Crystal	Space group	Case	Functional	Remark	Result	expt.
Tl2CdO2	R-3m	-	an optimally tuned hybrid (PBE-based, with a spin-orbit correction)	-	excess of the minimum direct energy gap over Eg as predicted by the optimally tuned hybrid 0.86 eV	-
Ni2Pt9CuZn3Al	Pmmm	(011) surface	r2SCAN	-	E_surf 1.60 J m⁻²	-
Cs2PbO3	Cmcm	-	HSE06	-	ΔEf -1.14 eV/atom	-
Ca3Ta2O8	P-1	-	HSE06	-	ΔEf -3.13 eV/atom	-
lanthanum niobium nickel silicide (LaNbNi₂Si₂)	P6̄m2	-	r2SCAN	-	ΔEf -0.73 eV/atom	-
CoMnNiSb₂Ti	R3m	-	r2SCAN	the magnetic order is undecided	net magnetic moment μ 0.67 Bohr magnetons per atom	-
beta-HgS	-	-	HSE06 with spin-orbit coupling	-	calculated energy band gap 0.34 eV	HgS (F-43m): optical gap 0.54 eV (film, absorption edge from transmission and reflection)
barium calcium gold oxide (BaCaAu₄O₈)	I4̄	-	HSE06	-	V/N 14.2 A^3/atom	-